Task: estimate the r2SCAN+U result for LiFeInWO6 in P1, #1 (temperature: 300) (remark: without scattering by spins).
Answer: phonon thermal conductivity κph in the direction where it is highest, from the Boltzmann equation with r2SCAN+U at 300 K 5.09 W/(m·K), r2SCAN+U BTE mean phonon thermal conductivity at 300 K neglecting phonon-isotope scattering 4.65 W/(m·K), r2SCAN+U phonon thermal conductivity in the a direction at 300 K from Boltzmann transport theory 4.58 W/(m·K), b-axis κL at 300 K from the phonon BTE with r2SCAN+U 4.37 W/(m·K) and r²SCAN+U Boltzmann transport lattice thermal conductivity κ_lat along [001] at 300 K 4.95 W/(m·K)

Task: estimate the r2SCAN+U+rVV10 result for layered LiCoO2 in R-3m (temperature: 300).
Answer: phonon thermal conductivity κph in the direction where it is highest, from the Boltzmann equation with r2SCAN+U at 300 K 46.51 W/(m·K), r2SCAN+U BTE mean phonon thermal conductivity at 300 K neglecting phonon-isotope scattering 34.84 W/(m·K), four-phonon contribution to the total scattering rate of heat-carrying phonons at 300 K (BTE, r2SCAN+U) 14.0 %, Λ50 (r2SCAN+U phonon BTE, 300 K) 31.5 nm, r2SCAN+U phonon thermal conductivity in the a direction at 300 K from Boltzmann transport theory 46.51 W/(m·K) and b-axis κL at 300 K from the phonon BTE with r2SCAN+U 46.51 W/(m·K)
Measurements on it find a thermal conductivity of 4 W/(m K) (polycrystal, 280 K, steady-state).

Q: What does r2SCAN+U give for KPb2Mg2V3O12 in I41/acd, #142 (temperature: 300)?
A: The phonon thermal conductivity κph in the direction where it is highest, from the Boltzmann equation with r2SCAN+U at 300 K is 1.07 W/(m·K), the r2SCAN+U BTE mean phonon thermal conductivity at 300 K neglecting phonon-isotope scattering is 1.05 W/(m·K), the four-phonon contribution to the total scattering rate of heat-carrying phonons at 300 K (BTE, r2SCAN+U) is 19.8 %, the Λ50 (r2SCAN+U phonon BTE, 300 K) is 1.8 nm, the r2SCAN+U phonon thermal conductivity in the a direction at 300 K from Boltzmann transport theory is 1.07 W/(m·K) and the b-axis κL at 300 K from the phonon BTE with r2SCAN+U is 1.07 W/(m·K).

Task: estimate the r2SCAN+U result for WOF2 in I4/m, #87 (temperature: 300) (remark: without scattering by spins).
Answer: phonon thermal conductivity κph in the direction where it is highest, from the Boltzmann equation with r2SCAN+U at 300 K 11.47 W/(m·K), r2SCAN+U BTE mean phonon thermal conductivity at 300 K neglecting phonon-isotope scattering 8.96 W/(m·K), r2SCAN+U phonon thermal conductivity in the a direction at 300 K from Boltzmann transport theory 7.65 W/(m·K), b-axis κL at 300 K from the phonon BTE with r2SCAN+U 7.65 W/(m·K) and r²SCAN+U Boltzmann transport lattice thermal conductivity κ_lat along [001] at 300 K 11.47 W/(m·K)

Task: estimate the r2SCAN+U result for CuBO2 in I-42d (temperature: 300).
Answer: phonon thermal conductivity κph in the direction where it is highest, from the Boltzmann equation with r2SCAN+U at 300 K 11.10 W/(m·K), r2SCAN+U BTE mean phonon thermal conductivity at 300 K neglecting phonon-isotope scattering 10.61 W/(m·K), four-phonon contribution to the total scattering rate of heat-carrying phonons at 300 K (BTE, r2SCAN+U) 21.0 %, Λ50 (r2SCAN+U phonon BTE, 300 K) 97.5 nm, r2SCAN+U phonon thermal conductivity in the a direction at 300 K from Boltzmann transport theory 10.20 W/(m·K) and b-axis κL at 300 K from the phonon BTE with r2SCAN+U 10.20 W/(m·K)

Task: estimate the r2SCAN+U result for CuMoO2 in R-3m, #166 (temperature: 300) (remark: without scattering by spins).
Answer: phonon thermal conductivity κph in the direction where it is highest, from the Boltzmann equation with r2SCAN+U at 300 K 33.27 W/(m·K), r2SCAN+U BTE mean phonon thermal conductivity at 300 K neglecting phonon-isotope scattering 25.92 W/(m·K), r2SCAN+U phonon thermal conductivity in the a direction at 300 K from Boltzmann transport theory 19.99 W/(m·K), b-axis κL at 300 K from the phonon BTE with r2SCAN+U 19.99 W/(m·K) and r²SCAN+U Boltzmann transport lattice thermal conductivity κ_lat along [001] at 300 K 33.27 W/(m·K)

Q: What does r2SCAN+U give for SrHfV2O8 in P-1 (temperature: 300)?
A: The phonon thermal conductivity κph in the direction where it is highest, from the Boltzmann equation with r2SCAN+U at 300 K is 3.12 W/(m·K), the r2SCAN+U BTE mean phonon thermal conductivity at 300 K neglecting phonon-isotope scattering is 2.57 W/(m·K), the four-phonon contribution to the total scattering rate of heat-carrying phonons at 300 K (BTE, r2SCAN+U) is 4.1 %, the Λ50 (r2SCAN+U phonon BTE, 300 K) is 27.6 nm, the r2SCAN+U phonon thermal conductivity in the a direction at 300 K from Boltzmann transport theory is 3.11 W/(m·K) and the b-axis κL at 300 K from the phonon BTE with r2SCAN+U is 2.59 W/(m·K).

Q: What does r2SCAN+U give for MgNiO2 in I41/amd (temperature: 300) (remark: without scattering by spins)?
A: The phonon thermal conductivity κph in the direction where it is highest, from the Boltzmann equation with r2SCAN+U at 300 K is 38.76 W/(m·K), the r2SCAN+U BTE mean phonon thermal conductivity at 300 K neglecting phonon-isotope scattering is 38.74 W/(m·K), the r2SCAN+U phonon thermal conductivity in the a direction at 300 K from Boltzmann transport theory is 38.76 W/(m·K), the b-axis κL at 300 K from the phonon BTE with r2SCAN+U is 38.76 W/(m·K) and the r²SCAN+U Boltzmann transport lattice thermal conductivity κ_lat along [001] at 300 K is 35.40 W/(m·K).

Q: What does r2SCAN+U give for NaPb2Mn2V3O12 in I41/acd (temperature: 300) (remark: without scattering by spins)?
A: The phonon thermal conductivity κph in the direction where it is highest, from the Boltzmann equation with r2SCAN+U at 300 K is 0.94 W/(m·K), the r2SCAN+U BTE mean phonon thermal conductivity at 300 K neglecting phonon-isotope scattering is 0.91 W/(m·K), the r2SCAN+U phonon thermal conductivity in the a direction at 300 K from Boltzmann transport theory is 0.90 W/(m·K), the b-axis κL at 300 K from the phonon BTE with r2SCAN+U is 0.90 W/(m·K) and the r²SCAN+U Boltzmann transport lattice thermal conductivity κ_lat along [001] at 300 K is 0.94 W/(m·K).

Q: What does r2SCAN+U give for KNi2CoO6 in C2/m (temperature: 300)?
A: The phonon thermal conductivity κph in the direction where it is highest, from the Boltzmann equation with r2SCAN+U at 300 K is 56.33 W/(m·K), the r2SCAN+U BTE mean phonon thermal conductivity at 300 K neglecting phonon-isotope scattering is 38.79 W/(m·K), the four-phonon contribution to the total scattering rate of heat-carrying phonons at 300 K (BTE, r2SCAN+U) is 9.4 %, the Λ50 (r2SCAN+U phonon BTE, 300 K) is 39.8 nm, the r2SCAN+U phonon thermal conductivity in the a direction at 300 K from Boltzmann transport theory is 56.33 W/(m·K) and the b-axis κL at 300 K from the phonon BTE with r2SCAN+U is 50.71 W/(m·K).

Task: estimate the r2SCAN+U result for LuTaV2O6 in R3 (temperature: 300) (remark: without scattering by spins).
Answer: phonon thermal conductivity κph in the direction where it is highest, from the Boltzmann equation with r2SCAN+U at 300 K 13.57 W/(m·K), r2SCAN+U BTE mean phonon thermal conductivity at 300 K neglecting phonon-isotope scattering 12.44 W/(m·K), r2SCAN+U phonon thermal conductivity in the a direction at 300 K from Boltzmann transport theory 11.87 W/(m·K), b-axis κL at 300 K from the phonon BTE with r2SCAN+U 11.87 W/(m·K) and r²SCAN+U Boltzmann transport lattice thermal conductivity κ_lat along [001] at 300 K 13.57 W/(m·K)

Task: estimate the r2SCAN+U result for Ba2MoO5 in P212121, #19 (temperature: 300).
Answer: phonon thermal conductivity κph in the direction where it is highest, from the Boltzmann equation with r2SCAN+U at 300 K 1.73 W/(m·K), r2SCAN+U BTE mean phonon thermal conductivity at 300 K neglecting phonon-isotope scattering 1.35 W/(m·K), four-phonon contribution to the total scattering rate of heat-carrying phonons at 300 K (BTE, r2SCAN+U) 7.0 %, Λ50 (r2SCAN+U phonon BTE, 300 K) 14.0 nm, r2SCAN+U phonon thermal conductivity in the a direction at 300 K from Boltzmann transport theory 1.16 W/(m·K) and b-axis κL at 300 K from the phonon BTE with r2SCAN+U 1.73 W/(m·K)

Task: estimate the r2SCAN+U result for NaMoO2 in P63/mmc, #194 (temperature: 300) (remark: without scattering by spins).
Answer: phonon thermal conductivity κph in the direction where it is highest, from the Boltzmann equation with r2SCAN+U at 300 K 22.98 W/(m·K), r2SCAN+U BTE mean phonon thermal conductivity at 300 K neglecting phonon-isotope scattering 18.86 W/(m·K), r2SCAN+U phonon thermal conductivity in the a direction at 300 K from Boltzmann transport theory 22.98 W/(m·K), b-axis κL at 300 K from the phonon BTE with r2SCAN+U 22.98 W/(m·K) and r²SCAN+U Boltzmann transport lattice thermal conductivity κ_lat along [001] at 300 K 7.02 W/(m·K)

Task: estimate the r2SCAN+U result for PtTiO4 in Cmmm, #65 (temperature: 300).
Answer: phonon thermal conductivity κph in the direction where it is highest, from the Boltzmann equation with r2SCAN+U at 300 K 48.66 W/(m·K), r2SCAN+U BTE mean phonon thermal conductivity at 300 K neglecting phonon-isotope scattering 29.59 W/(m·K), four-phonon contribution to the total scattering rate of heat-carrying phonons at 300 K (BTE, r2SCAN+U) 5.8 %, Λ50 (r2SCAN+U phonon BTE, 300 K) 54.2 nm, r2SCAN+U phonon thermal conductivity in the a direction at 300 K from Boltzmann transport theory 19.53 W/(m·K) and b-axis κL at 300 K from the phonon BTE with r2SCAN+U 19.83 W/(m·K)

Q: What does r2SCAN+U give for Cu5(AsO4)3 in C2/c, #15 (temperature: 300) (remark: without scattering by spins)?
A: The phonon thermal conductivity κph in the direction where it is highest, from the Boltzmann equation with r2SCAN+U at 300 K is 3.00 W/(m·K), the r2SCAN+U BTE mean phonon thermal conductivity at 300 K neglecting phonon-isotope scattering is 2.03 W/(m·K), the r2SCAN+U phonon thermal conductivity in the a direction at 300 K from Boltzmann transport theory is 2.43 W/(m·K), the b-axis κL at 300 K from the phonon BTE with r2SCAN+U is 2.15 W/(m·K) and the r²SCAN+U Boltzmann transport lattice thermal conductivity κ_lat along [001] at 300 K is 0.95 W/(m·K).

Q: What does r2SCAN+U give for NiGe(BO3)2 in R-3, #148 (temperature: 300) (remark: without scattering by spins)?
A: The phonon thermal conductivity κph in the direction where it is highest, from the Boltzmann equation with r2SCAN+U at 300 K is 23.22 W/(m·K), the r2SCAN+U BTE mean phonon thermal conductivity at 300 K neglecting phonon-isotope scattering is 21.93 W/(m·K), the r2SCAN+U phonon thermal conductivity in the a direction at 300 K from Boltzmann transport theory is 23.22 W/(m·K), the b-axis κL at 300 K from the phonon BTE with r2SCAN+U is 23.22 W/(m·K) and the r²SCAN+U Boltzmann transport lattice thermal conductivity κ_lat along [001] at 300 K is 17.07 W/(m·K).

Q: What does r2SCAN+U give for CsCu3O2 in P-3m1, #164 (temperature: 300)?
A: The phonon thermal conductivity κph in the direction where it is highest, from the Boltzmann equation with r2SCAN+U at 300 K is 1.58 W/(m·K), the r2SCAN+U BTE mean phonon thermal conductivity at 300 K neglecting phonon-isotope scattering is 1.22 W/(m·K), the four-phonon contribution to the total scattering rate of heat-carrying phonons at 300 K (BTE, r2SCAN+U) is 21.2 %, the Λ50 (r2SCAN+U phonon BTE, 300 K) is 3.1 nm, the r2SCAN+U phonon thermal conductivity in the a direction at 300 K from Boltzmann transport theory is 1.58 W/(m·K) and the b-axis κL at 300 K from the phonon BTE with r2SCAN+U is 1.58 W/(m·K).

Q: What does r2SCAN+U give for CuCmO2 in R-3m, #166 (temperature: 300, grain: 50) (remark: without scattering by spins)?
A: The phonon thermal conductivity κph in the direction where it is highest, from the Boltzmann equation with r2SCAN+U at 300 K is 4.61 W/(m·K), the r2SCAN+U BTE mean phonon thermal conductivity at 300 K neglecting phonon-isotope scattering is 4.55 W/(m·K), the r2SCAN+U phonon thermal conductivity in the a direction at 300 K from Boltzmann transport theory is 4.50 W/(m·K), the b-axis κL at 300 K from the phonon BTE with r2SCAN+U is 4.50 W/(m·K) and the r²SCAN+U Boltzmann transport lattice thermal conductivity κ_lat along [001] at 300 K is 4.61 W/(m·K).

Q: What does r2SCAN+U give for NiCr2O7 (nickel dichromate) in Cmcm, #63 (temperature: 300) (remark: without scattering by spins)?
A: The phonon thermal conductivity κph in the direction where it is highest, from the Boltzmann equation with r2SCAN+U at 300 K is 1.94 W/(m·K), the r2SCAN+U BTE mean phonon thermal conductivity at 300 K neglecting phonon-isotope scattering is 1.43 W/(m·K), the r2SCAN+U phonon thermal conductivity in the a direction at 300 K from Boltzmann transport theory is 1.94 W/(m·K), the b-axis κL at 300 K from the phonon BTE with r2SCAN+U is 1.13 W/(m·K) and the r²SCAN+U Boltzmann transport lattice thermal conductivity κ_lat along [001] at 300 K is 1.21 W/(m·K).

Task: estimate the r2SCAN+U result for CuBeO2 in P42/mmc (temperature: 300, grain: 20) (remark: without scattering by spins).
Answer: phonon thermal conductivity κph in the direction where it is highest, from the Boltzmann equation with r2SCAN+U at 300 K 84.33 W/(m·K), r2SCAN+U BTE mean phonon thermal conductivity at 300 K neglecting phonon-isotope scattering 74.64 W/(m·K), r2SCAN+U phonon thermal conductivity in the a direction at 300 K from Boltzmann transport theory 84.33 W/(m·K), b-axis κL at 300 K from the phonon BTE with r2SCAN+U 84.33 W/(m·K) and r²SCAN+U Boltzmann transport lattice thermal conductivity κ_lat along [001] at 300 K 44.62 W/(m·K)

Task: estimate the r2SCAN+U result for Al3VO6 in R3, #146 (temperature: 300, grain: 20) (remark: without scattering by spins).
Answer: phonon thermal conductivity κph in the direction where it is highest, from the Boltzmann equation with r2SCAN+U at 300 K 17.23 W/(m·K), r2SCAN+U BTE mean phonon thermal conductivity at 300 K neglecting phonon-isotope scattering 17.18 W/(m·K), r2SCAN+U phonon thermal conductivity in the a direction at 300 K from Boltzmann transport theory 17.23 W/(m·K), b-axis κL at 300 K from the phonon BTE with r2SCAN+U 17.23 W/(m·K) and r²SCAN+U Boltzmann transport lattice thermal conductivity κ_lat along [001] at 300 K 17.05 W/(m·K)

Task: estimate the r2SCAN+U result for CoGa(BO3)2 in R-3, #148 (temperature: 300).
Answer: phonon thermal conductivity κph in the direction where it is highest, from the Boltzmann equation with r2SCAN+U at 300 K 30.15 W/(m·K), r2SCAN+U BTE mean phonon thermal conductivity at 300 K neglecting phonon-isotope scattering 29.51 W/(m·K), four-phonon contribution to the total scattering rate of heat-carrying phonons at 300 K (BTE, r2SCAN+U) 2.6 %, Λ50 (r2SCAN+U phonon BTE, 300 K) 88.2 nm, r2SCAN+U phonon thermal conductivity in the a direction at 300 K from Boltzmann transport theory 30.15 W/(m·K) and b-axis κL at 300 K from the phonon BTE with r2SCAN+U 30.15 W/(m·K)

Task: estimate the r2SCAN+U result for Ni2SiO4 (nickel orthosilicate) in Fd-3m, #227 (temperature: 300, grain: 20) (remark: without scattering by spins).
Answer: phonon thermal conductivity κph in the direction where it is highest, from the Boltzmann equation with r2SCAN+U at 300 K 28.11 W/(m·K), r2SCAN+U BTE mean phonon thermal conductivity at 300 K neglecting phonon-isotope scattering 28.86 W/(m·K), r2SCAN+U phonon thermal conductivity in the a direction at 300 K from Boltzmann transport theory 28.11 W/(m·K), b-axis κL at 300 K from the phonon BTE with r2SCAN+U 28.11 W/(m·K) and r²SCAN+U Boltzmann transport lattice thermal conductivity κ_lat along [001] at 300 K 28.11 W/(m·K)

Task: estimate the r2SCAN+U result for RbCoMnO4 in P21/m, #11 (temperature: 300) (remark: without scattering by spins).
Answer: phonon thermal conductivity κph in the direction where it is highest, from the Boltzmann equation with r2SCAN+U at 300 K 31.64 W/(m·K), r2SCAN+U BTE mean phonon thermal conductivity at 300 K neglecting phonon-isotope scattering 21.14 W/(m·K), r2SCAN+U phonon thermal conductivity in the a direction at 300 K from Boltzmann transport theory 28.31 W/(m·K), b-axis κL at 300 K from the phonon BTE with r2SCAN+U 31.64 W/(m·K) and r²SCAN+U Boltzmann transport lattice thermal conductivity κ_lat along [001] at 300 K 4.58 W/(m·K)

Q: What does r2SCAN+U give for delafossite silver ferrite in R-3m, #166 (temperature: 300, grain: 50) (remark: without scattering by spins)?
A: The phonon thermal conductivity κph in the direction where it is highest, from the Boltzmann equation with r2SCAN+U at 300 K is 26.54 W/(m·K), the r2SCAN+U BTE mean phonon thermal conductivity at 300 K neglecting phonon-isotope scattering is 20.43 W/(m·K), the r2SCAN+U phonon thermal conductivity in the a direction at 300 K from Boltzmann transport theory is 17.09 W/(m·K), the b-axis κL at 300 K from the phonon BTE with r2SCAN+U is 17.09 W/(m·K) and the r²SCAN+U Boltzmann transport lattice thermal conductivity κ_lat along [001] at 300 K is 26.54 W/(m·K).

Q: What does r2SCAN+U give for MoF3 (molybdenum trifluoride) in R32, #155 (temperature: 300) (remark: without scattering by spins)?
A: The phonon thermal conductivity κph in the direction where it is highest, from the Boltzmann equation with r2SCAN+U at 300 K is 7.71 W/(m·K), the r2SCAN+U BTE mean phonon thermal conductivity at 300 K neglecting phonon-isotope scattering is 4.77 W/(m·K), the r2SCAN+U phonon thermal conductivity in the a direction at 300 K from Boltzmann transport theory is 3.23 W/(m·K), the b-axis κL at 300 K from the phonon BTE with r2SCAN+U is 3.23 W/(m·K) and the r²SCAN+U Boltzmann transport lattice thermal conductivity κ_lat along [001] at 300 K is 7.71 W/(m·K).

Q: What does r2SCAN+U give for Pb8Cu2O9 in P1, #1 (temperature: 300)?
A: The phonon thermal conductivity κph in the direction where it is highest, from the Boltzmann equation with r2SCAN+U at 300 K is 1.03 W/(m·K), the r2SCAN+U BTE mean phonon thermal conductivity at 300 K neglecting phonon-isotope scattering is 0.68 W/(m·K), the four-phonon contribution to the total scattering rate of heat-carrying phonons at 300 K (BTE, r2SCAN+U) is 16.3 %, the Λ50 (r2SCAN+U phonon BTE, 300 K) is 10.2 nm, the r2SCAN+U phonon thermal conductivity in the a direction at 300 K from Boltzmann transport theory is 1.02 W/(m·K) and the b-axis κL at 300 K from the phonon BTE with r2SCAN+U is 0.32 W/(m·K).

Task: estimate the r2SCAN+U result for AlWO4 in Cmmm, #65 (temperature: 300).
Answer: phonon thermal conductivity κph in the direction where it is highest, from the Boltzmann equation with r2SCAN+U at 300 K 31.90 W/(m·K), r2SCAN+U BTE mean phonon thermal conductivity at 300 K neglecting phonon-isotope scattering 24.65 W/(m·K), four-phonon contribution to the total scattering rate of heat-carrying phonons at 300 K (BTE, r2SCAN+U) 4.0 %, Λ50 (r2SCAN+U phonon BTE, 300 K) 59.2 nm, r2SCAN+U phonon thermal conductivity in the a direction at 300 K from Boltzmann transport theory 27.95 W/(m·K) and b-axis κL at 300 K from the phonon BTE with r2SCAN+U 13.53 W/(m·K)

Q: What does r2SCAN+U give for CuRhO2 in P63/mmc, #194 (temperature: 300, grain: 50)?
A: The phonon thermal conductivity κph in the direction where it is highest, from the Boltzmann equation with r2SCAN+U at 300 K is 75.47 W/(m·K), the r2SCAN+U BTE mean phonon thermal conductivity at 300 K neglecting phonon-isotope scattering is 75.89 W/(m·K), the four-phonon contribution to the total scattering rate of heat-carrying phonons at 300 K (BTE, r2SCAN+U) is 17.1 %, the Λ50 (r2SCAN+U phonon BTE, 300 K) is 89.7 nm, the r2SCAN+U phonon thermal conductivity in the a direction at 300 K from Boltzmann transport theory is 75.47 W/(m·K) and the b-axis κL at 300 K from the phonon BTE with r2SCAN+U is 75.47 W/(m·K).

Q: What does r2SCAN+U give for NiPtO3 in R-3, #148 (temperature: 300) (remark: without scattering by spins)?
A: The phonon thermal conductivity κph in the direction where it is highest, from the Boltzmann equation with r2SCAN+U at 300 K is 29.94 W/(m·K), the r2SCAN+U BTE mean phonon thermal conductivity at 300 K neglecting phonon-isotope scattering is 26.59 W/(m·K), the r2SCAN+U phonon thermal conductivity in the a direction at 300 K from Boltzmann transport theory is 29.94 W/(m·K), the b-axis κL at 300 K from the phonon BTE with r2SCAN+U is 29.94 W/(m·K) and the r²SCAN+U Boltzmann transport lattice thermal conductivity κ_lat along [001] at 300 K is 18.83 W/(m·K).

Task: estimate the r2SCAN+U result for K2Mn4FeAlO12 in C2/m, #12 (temperature: 300) (remark: without scattering by spins).
Answer: phonon thermal conductivity κph in the direction where it is highest, from the Boltzmann equation with r2SCAN+U at 300 K 17.18 W/(m·K), r2SCAN+U BTE mean phonon thermal conductivity at 300 K neglecting phonon-isotope scattering 11.48 W/(m·K), r2SCAN+U phonon thermal conductivity in the a direction at 300 K from Boltzmann transport theory 17.18 W/(m·K), b-axis κL at 300 K from the phonon BTE with r2SCAN+U 15.56 W/(m·K) and r²SCAN+U Boltzmann transport lattice thermal conductivity κ_lat along [001] at 300 K 2.60 W/(m·K)

Q: What does r2SCAN+U+rVV10 give for NbMoF8 in Cmmm (temperature: 300) (remark: without scattering by spins)?
A: The phonon thermal conductivity κph in the direction where it is highest, from the Boltzmann equation with r2SCAN+U at 300 K is 5.32 W/(m·K), the r2SCAN+U BTE mean phonon thermal conductivity at 300 K neglecting phonon-isotope scattering is 4.09 W/(m·K), the r2SCAN+U phonon thermal conductivity in the a direction at 300 K from Boltzmann transport theory is 5.32 W/(m·K), the b-axis κL at 300 K from the phonon BTE with r2SCAN+U is 1.73 W/(m·K) and the r²SCAN+U Boltzmann transport lattice thermal conductivity κ_lat along [001] at 300 K is 5.20 W/(m·K).